| Crystal | Space group | System | Functional | Result | experiment |
|---|---|---|---|---|---|
| InGaSe2I2 | No. 8 | - | r²SCAN+D3(BJ) | calculated energy gap 1.49 eV | - |
| In3GaP2As2 | No. 38 | strained +1.12% in shear between [100] and [010] | PBEsol | energy difference ΔE with respect to the unstrained lattice 0.212 meV per atom; shear stress 0.237 GPa | - |
| Ba2SrWO6 | Fm-3m | - | r²SCAN+D3(BJ)-ATM | calculated energy gap 3.28 eV | - |
| C49 hafnium disilicide | - | (010)-plane biaxial strain: +0.5% | PBEsol | volume 16.0 Å3/atom | unstrained HfSi2 (Cmcm): volume 16.23 Å³/atom (diffraction) |
| Ta2V3Ge | R-3m | - | MACE-MPA-0 (machine-learned potential) | G_Hill 90.12 GPa; Young's modulus E in the Hill approximation 232.5 GPa; C11 289.0 GPa; C12 132.7 GPa; C13 120.2 GPa; C33 336.6 GPa | - |
| Cs2AuCdI | P4/nmm | - | PBEsol | lowest ω_opt(Γ) (< 0 if imaginary) 10.16 cm^-1 | - |
| Al4N3P | No. 6 | - | HISS | volume 12.3 Å3/atom | - |
| SrGeN2 | No. 122 | - | HSE06 | electron effective mass 0.29 m_0 | - |